We ran r2SCAN meta-GGA on AlBP2 (P3m1) and found that its volume is 16.0 Å³ per atom.
We ran r2SCAN meta-GGA on BaSnSb2O8 (P-3m1) and found that its volume is 17.8 Å³ per atom.
When W4GeSi7 (Pmm2) is calculated with GGA-PBEsol, the volume is 13.5 Å³ per atom.
When PbB2O3F2 (P31m) is calculated with DFT-LDA, the volume is 9.8 Å³ per atom.
We ran WC on NaLi3B2F10 (C2/m) (+0.5% isotropic strain within the (001) plane) and found that its volume is 11.0 Å³ per atom.
When calcium dihydride (CaH2) (Fm-3m) is calculated with MS2, the volume is 13.3 Å³ per atom. Experiment gives CaH2 (Pnma) a volume of 12.25 Å³/atom (150 K, diffraction).
When AlAuOSe (Cmme) is calculated with r2SCAN meta-GGA, the volume is 15.9 Å³ per atom.
When LiH2I (P2_1/m) is calculated with HSE06+D3 (remark: doubtful), the volume is 19.4 Å³ per atom.
When BaIrNiGa (R3m) is calculated with GGA-PBEsol, the volume is 21.6 Å³ per atom.
When BaSrMgB2S6 (Cm) (-2% isotropic strain within the (100) plane) is calculated with PET-MAD-S 1.6 (machine-learned potential), the volume is 21.3 Å³ per atom.
When Y4Sc2WO12 (P1) is calculated with r2SCAN+rVV10, the volume is 12.7 Å³ per atom.
When Pt4Ag6LiAu (I4/mmm) is calculated with GGA-PBEsol, the volume is 15.7 Å³ per atom.
We ran HSE06 hybrid DFT on La2Rh2Ag (P2/m) (-2.4% isotropic strain within the (001) plane) and found that its volume is 23.1 Å³ per atom.
We ran r2SCAN meta-GGA on MgHgS2 (Pmc2_1) and found that its volume is 24.3 Å³ per atom.
We ran GAM on Na2K3Br5 (C2/m) and found that its volume is 34.0 Å³ per atom.
When LiCa4Ga3N6 (Im-3m) is calculated with GGA-PBEsol, the volume is 15.6 Å³ per atom.